With CAM-B3LYP, we obtain for a neutral Al monovacancy (V_Al) (site 1 of 2) in Al5N6Sc [P31m, No. 157] (36-atom cell) (remark: doubtful) a computed largest energy gap near the Fermi level of 4.398 eV. Calculations on a Zn-for-Sb substitution (Zn_Sb) (site 1 of 3) in BiS6Sb3 [P21/m, No. 11] (1 in 12) with BEEF-vdW yield a computed largest energy gap near the Fermi level of 1.101 eV and a computed energy gap between occupied and unoccupied states of 0.000 eV. With BEEF-vdW, we obtain for P substituting for S (site 5 of 6) in HgZn5S6 [P3m1] (1 in 24) (remark: doubtful: the moment doesn't fit the electron count, so bands are partly filled on this k-mesh) a computed largest energy gap near the Fermi level of 0.967 eV and a computed energy gap between occupied and unoccupied states of 0.000 eV. In the lab, undoped GeHgSe4Sr (Ama2) shows a band gap of 2.42 eV (powder). Calculations on a Cl-for-Se substitution (Cl_Se) (site 1 of 3) in GeHgSe4Sr [Ama2, No. 40] (1 in 16) with hybrid DFT (HSE06) yield a computed largest energy gap near the Fermi level of 1.494 eV and a computed energy gap between occupied and unoccupied states of 0.000 eV. Calculations on a Ti-for-In substitution (Ti_In) (next to 3 As and 1 P) in As5Ga2In4P [C2, No. 5] (1 in 12) with HSEsol (remark: doubtful: a hybrid seldom loses a moment, so this one has probably kept a false state from its start) yield a computed largest energy gap near the Fermi level of 0.772 eV, a computed energy gap between occupied and unoccupied states of 0.000 eV, a net spin magnetic moment per cell of 0.000 μB and a max. atomic spin moment ms of 0.000 μB. Calculations on F6HgRbSc [P312, No. 149] with PBE0 yield a computed largest energy gap near the Fermi level of 6.138 eV and a computed energy gap between occupied and unoccupied states of 6.138 eV. In the lab, Ba3V2O8 (R-3m) shows an optical gap of 3.57 eV (powder, diffuse reflectance edge). With GW (G₀W₀@r2SCAN), we obtain for palmierite-type barium orthovanadate a computed largest energy gap near the Fermi level of 6.381 eV and a computed energy gap between occupied and unoccupied states of 6.381 eV. Calculations on delafossite LaCuO2 [R-3m] with HSE12 yield a computed largest energy gap near the Fermi level of 4.244 eV and a computed energy gap between occupied and unoccupied states of 4.244 eV. Calculations on a Pb-for-Al substitution (Pb_Al) (site 3 of 5) in Al5Ga2Sb7 [R3m, No. 160] (20% Pb) with hybrid DFT (HSE06) (remark: doubtful: a missing or small moment may come from starting with too little spin, or none) yield a computed largest energy gap near the Fermi level of 0.367 eV, a computed energy gap between occupied and unoccupied states of 0.000 eV, a net spin magnetic moment per cell of 0.034 μB and a max. atomic spin moment ms of 0.014 μB. With hybrid DFT (HSE06), we obtain for a Ge-for-Bi substitution (Ge_Bi) in BiHInRb [R3m, No. 160] (1 in 8) a computed largest energy gap near the Fermi level of 0.433 eV and a computed energy gap between occupied and unoccupied states of 0.000 eV. With HISS, we obtain for a Fe-for-vanadium substitution (Fe_V) in vanadium(II) selenide (VSe) [Cmcm, No. 63] (1 in 16) a computed largest energy gap near the Fermi level of 3.391 eV, a computed energy gap between occupied and unoccupied states of 3.391 eV, a net spin magnetic moment per cell of 1 μB and a max. atomic spin moment ms of 3.664 μB. With hybrid DFT (HSE06), we obtain for AlInSe2 [Cc, No. 9] a computed largest energy gap near the Fermi level of 1.153 eV and a computed energy gap between occupied and unoccupied states of 1.153 eV. Calculations on a neutral S monovacancy (V_S) in a sheet of platinum disulphide (PtS2) (36-atom cell) with HSE12 yield a computed largest energy gap near the Fermi level of 1.654 eV and a computed energy gap between occupied and unoccupied states of 1.654 eV. Calculations on a Sb-for-Ge substitution (Sb_Ge) (site 5 of 5) in germanium carbide (GeC) [P3m1, No. 156] (20% Sb) with HSEsol yield a computed largest energy gap near the Fermi level of 1.204 eV, a computed energy gap between occupied and unoccupied states of 1.204 eV, a net spin magnetic moment per cell of 1 μB and a max. atomic spin moment ms of 0.409 μB. Calculations on a neutral Mg monovacancy (V_Mg) (site 1 of 3) in Cd2Mg3O7Zn2 [Cm, No. 8] (42-atom cell) with DFT (LDA) yield a computed largest energy gap near the Fermi level of 1.033 eV and a computed energy gap between occupied and unoccupied states of 0.000 eV. With r2SCAN+rVV10, we obtain for neutral S on the Se site (S_Se) (site 3 of 4) in PtS2Se4Sn2 [P3m1, No. 156] (63-atom cell) a computed largest energy gap near the Fermi level of 0.412 eV and a computed energy gap between occupied and unoccupied states of 0.412 eV. With hybrid DFT (HSE06), we obtain for neutral Ti on the Zn site (Ti_Zn) in zinc titanium nitride (ZnTiN2) [I-42d, No. 122] (40-atom cell) a computed largest energy gap near the Fermi level of 2.576 eV and a computed energy gap between occupied and unoccupied states of 0.000 eV. With hybrid DFT (HSE06), we obtain for Cr substituting for Mn in CsLiMnTe2 [I-4m2] (1 in 5) (remark: not the ground state; doubtful) a computed largest energy gap near the Fermi level of 1.273 eV. With r2SCAN+SOC, we obtain for a neutral Te monovacancy (V_Te) (site 4 of 5) in SeTe5Zn6 [Pm, No. 6] (24-atom cell) a computed largest energy gap near the Fermi level of 0.540 eV and a computed energy gap between occupied and unoccupied states of 0.540 eV. When Si0.4Ge0.6 (alloy, amorphous) is measured, the optical gap is 1.53 eV (film, hydrogenated (about 10 at.% H), E04 gap (absorption 10^4 cm-1), photothermal deflection spectroscopy). Calculations on Ge3Si2 [C2/c, No. 15] with hybrid DFT (HSE06) yield a computed largest energy gap near the Fermi level of 0.998 eV and a computed energy gap between occupied and unoccupied states of 0.998 eV. Experiment gives CdSnAs2 (I-42d) a band gap of 0.26 eV (chalcopyrite, 298 K). Calculations on chalcopyrite CdSnAs2 [I-42d] with HISS yield a computed largest energy gap near the Fermi level of 0.491 eV and a computed energy gap between occupied and unoccupied states of 0.491 eV. Calculations on a C-for-N substitution (C_N) (6-fold site) in Ba2N3V [Cmcm, No. 63] (1 in 18) with DD-RSH-CAM yield a computed largest energy gap near the Fermi level of 1.726 eV, a computed energy gap between occupied and unoccupied states of 1.726 eV, a net spin magnetic moment per cell of 1 μB and a max. atomic spin moment ms of 0.401 μB. As measured, AgAlSe2 (I-42d) has a band gap of 2.55 eV. Calculations on chalcopyrite silver aluminium diselenide [I-42d, No. 122] with DD-RSH-CAM yield a computed largest energy gap near the Fermi level of 2.814 eV and a computed energy gap between occupied and unoccupied states of 2.814 eV. With hybrid DFT (HSE06), we obtain for a neutral Sr monovacancy (V_Sr) in As2FeO6Sr2 [C2/m, No. 12] (33-atom cell) (remark: doubtful: the result may owe much to the strain of another method's geometry) a computed largest energy gap near the Fermi level of 1.365 eV and a computed energy gap between occupied and unoccupied states of 0.472 eV. Measurements on PbO (P4/nmm) find a band gap of 1.9 eV (litharge (α, tetragonal)). Calculations on plumbous oxide (PbO) [P4/nmm, No. 129] with rVV10 yield a computed largest energy gap near the Fermi level of 1.202 eV and a computed energy gap between occupied and unoccupied states of 1.202 eV. In experiments on undoped MgWO4 (wolframite, P2/c), the band gap is 4.06 eV (direct, optical absorption). Calculations on Se substituting for O (next to 1 W) in wolframite-type MgWO4 [P2/c] (1 in 16) with HISS yield a computed largest energy gap near the Fermi level of 3.435 eV and a computed energy gap between occupied and unoccupied states of 3.435 eV. With hybrid DFT (HSE06), we obtain for a Te-for-S substitution (Te_S) (5-fold site) in AlRbS2 [Ama2, No. 40] (1 in 16) a computed largest energy gap near the Fermi level of 3.776 eV and a computed energy gap between occupied and unoccupied states of 3.776 eV. With hybrid DFT (HSE06), we obtain for neutral Ge on the Si site (Ge_Si) in Ge9Si [I-4, No. 82] (40-atom cell) a computed largest energy gap near the Fermi level of 0.859 eV and a computed energy gap between occupied and unoccupied states of 0.859 eV. Calculations on a neutral Ge monovacancy (V_Ge) in Ge2O8SiSn [Cmmm, No. 65] (24-atom cell) with BLYP+D3 yield a computed largest energy gap near the Fermi level of 1.851 eV and a computed energy gap between occupied and unoccupied states of 0.000 eV. As measured, MgO2 (Pa-3) has an optical gap of 4.41 eV (nanostructure, UV-Vis absorption). With hybrid DFT (HSE06), we obtain for a Se-for-O substitution (Se_O) in magnesium dioxide (MgO2) [Pa-3, No. 205] (1 in 32) a computed largest energy gap near the Fermi level of 4.746 eV and a computed energy gap between occupied and unoccupied states of 4.746 eV. With DFT-PBEsol, we obtain for an Ir-for-Se substitution (Ir_Se) (site 2 of 2) in beta-selenious anhydride [Pmc21, No. 26] (1 in 8) a computed largest energy gap near the Fermi level of 0.818 eV and a computed energy gap between occupied and unoccupied states of 0.818 eV. When MgGeN2 (Pna21) is measured, the band gap is 4.28 eV (film, optical transmittance). Calculations on orthorhombic MgGeN2 [Pna21] with PBEsol0 yield a computed largest energy gap near the Fermi level of 4.976 eV and a computed energy gap between occupied and unoccupied states of 4.976 eV.